We ran GGA-PBEsol on ordered In$_{0.4}$Ga$_{0.2}$Al$_{0.4}$N (R3m, rhombohedral) (+1% [1-100] uniaxial strain) (remark: without LO-TO splitting) and found that its ω$_{max}$(Γ) is 808 cm-1. We ran HSE on NiPtAl2 (P4/mmm) (remark: without LO-TO splitting) and found that its ω$_{max}$(Γ) is 340 cm-1. We ran GGA-PBEsol on VTi$_2$SiC$_4$ (P3m1, trigonal) (-1.5% [11-20] uniaxial strain) (remark: without LO-TO splitting) and found that its ω$_{max}$(Γ) is 781 cm-1. We ran GGA-PBEsol on RbLaS2 (rubidium lanthanum sulfide) (R3m, no. 160) (remark: without LO-TO splitting) and found that its ω$_{max}$(Γ) is 240 cm-1. When ordered Cd$_{0.5}$Zn$_{0.5}$Te (Pmm2, orthorhombic) ((001) plane strained biaxially by +2%, remaining dimensions unchanged) is calculated with PET-OMat-S (machine-learned potential) (remark: without LO-TO splitting), the ω$_{max}$(Γ) is 170 cm-1. We ran MACE-MPA-0 (machine-learned potential) on GaAl3P2Bi2 (R3m) (+1.5% biaxial strain in the (0001) plane) (remark: without LO-TO splitting) and found that its ω$_{max}$(Γ) is 409 cm-1. When Ra$_2$YMoO$_6$ (Fm-3m, cubic) ((001) plane strained biaxially by +1.5%, remaining dimensions unchanged) is calculated with PET-MAD-S 1.6 (machine-learned potential) (remark: without LO-TO splitting), the ω$_{max}$(Γ) is 642 cm-1. We ran rev-vdW-DF2 on epsilon-indium monoselenide (P-6m2, hexagonal) (-2% [0001] uniaxial strain) (remark: without LO-TO splitting) and found that its ω$_{max}$(Γ) is 218 cm-1. When unstrained InSe (P-6m2) is measured, the highest zone-centre phonon is 226 cm⁻¹ (Raman scattering). We ran vdW-DF-cx on 2H-tungsten ditelluride (-1.6% [0001] uniaxial strain) (remark: without LO-TO splitting) and found that its ω$_{max}$(Γ) is 247 cm-1. We ran r²SCAN on MgCu$_2$GeSe$_4$ (I-42m, tetragonal) (-1.5% [001] uniaxial strain) (remark: without LO-TO splitting) and found that its ω$_{max}$(Γ) is 287 cm-1. When CsSrCO$_3$F (P-6m2, hexagonal) is calculated with SevenNet-0 (machine-learned potential) (remark: without LO-TO splitting), the ω$_{max}$(Γ) is 1394 cm-1. When CuMoF$_6$ (R-3, rhombohedral) is calculated with r²SCAN (remark: without LO-TO splitting), the ω$_{max}$(Γ) is 563 cm-1. We ran GGA-PBEsol on magnesium germanium nitride (I-42d, tetragonal) (at 6 GPa) (remark: without LO-TO splitting) and found that its ω$_{max}$(Γ) is 767 cm-1. When MgScYAl (F-43m, cubic) is calculated with r²SCAN (remark: without LO-TO splitting), the ω$_{max}$(Γ) is 261 cm-1. We ran r²SCAN on pyrite-type lead dioxide (Pa-3, cubic) (remark: without LO-TO splitting) and found that its ω$_{max}$(Γ) is 556 cm-1. Experiment gives PbO2 (P42/mnm) a highest zone-centre phonon of 653 cm⁻¹ (Raman). We ran r²SCAN on Ca2HgNBi (P4/mmm) (remark: without LO-TO splitting) and found that its ω$_{max}$(Γ) is 376 cm-1. When CsVN$_2$ (Fd-3m, cubic) is calculated with optB88-vdW (remark: without LO-TO splitting), the ω$_{max}$(Γ) is 1015 cm-1. We ran GGA-PBEsol on CdZn$_5$O$_6$ (P31m, trigonal) (remark: without LO-TO splitting) and found that its ω$_{max}$(Γ) is 547 cm-1. We ran r²SCAN on Zr$_2$VB$_4$ (Immm, orthorhombic) (+2.4% isotropic strain within the (001) plane) (remark: without LO-TO splitting) and found that its ω$_{max}$(Γ) is 879 cm-1. We ran PET-OMat-S (machine-learned potential) on Lu$_4$C$_2$SbAs (P-6m2, hexagonal) (remark: without LO-TO splitting) and found that its ω$_{max}$(Γ) is 493 cm-1. We ran r²SCAN on Ga$_3$Al$_2$AsBi$_4$ (Imm2, orthorhombic) (in the unit cell of Ga$_3$Al$_2$AsSb$_4$) (remark: without LO-TO splitting) and found that its ω$_{max}$(Γ) is 342 cm-1. We ran PET-MAD-S 1.6 (machine-learned potential) on WMo$_2$Pt (Ama2, orthorhombic) (remark: without LO-TO splitting) and found that its ω$_{max}$(Γ) is 225 cm-1. We ran r²SCAN on gallium oxide (R-3, rhombohedral) (at 9 GPa) (remark: without LO-TO splitting) and found that its ω$_{max}$(Γ) is 735 cm-1. When Ga2O3 (β, C2/m) at ambient pressure is measured, the highest zone-centre phonon is 766.7 cm⁻¹ (298 K, Ag(10), highest Raman-active mode). When wurtzite cadmium telluride (P6$_3$mc, hexagonal) is calculated with DFT-LDA (remark: without LO-TO splitting), the ω$_{max}$(Γ) is 158 cm-1. When CdTe (F-43m) is measured, the highest zone-centre phonon is 141 cm⁻¹ (Raman scattering). When Cu$_2$ZnSiS$_3$Te (Cm, monoclinic) is calculated with r²SCAN (remark: without LO-TO splitting), the ω$_{max}$(Γ) is 479 cm-1. We ran HSE on ordered Mg$_{0.4}$Cd$_{0.2}$Zn$_{0.4}$Se (R3m, rhombohedral) (remark: without LO-TO splitting) and found that its ω$_{max}$(Γ) is 326 cm-1. When VFeCoGa (F-43m, cubic) is calculated with r²SCAN (remark: doubtful; without LO-TO splitting), the ω$_{max}$(Γ) is 256 cm-1. When L21 TiPd$_2$In is calculated with optB88-vdW (remark: without LO-TO splitting), the ω$_{max}$(Γ) is 177 cm-1. When Ge$_{13}$C (I-4m2, tetragonal) (+1% isotropic strain within the (001) plane) is calculated with PET-OMAD-S (machine-learned potential) (remark: without LO-TO splitting), the ω$_{max}$(Γ) is 460 cm-1. We ran r²SCAN on RbNaAuAs (Ama2, orthorhombic) (remark: without LO-TO splitting) and found that its ω$_{max}$(Γ) is 215 cm-1. We ran PBEsol+D3(BJ) on calcium thioaluminate (R-3m, rhombohedral) (remark: without LO-TO splitting) and found that its ω$_{max}$(Γ) is 596 cm-1. We ran PET-OMat-S (machine-learned potential) on Ba$_2$ScO$_3$F (P4/nmm, tetragonal) (-2.4% [001] uniaxial strain) (remark: without LO-TO splitting) and found that its ω$_{max}$(Γ) is 590 cm-1.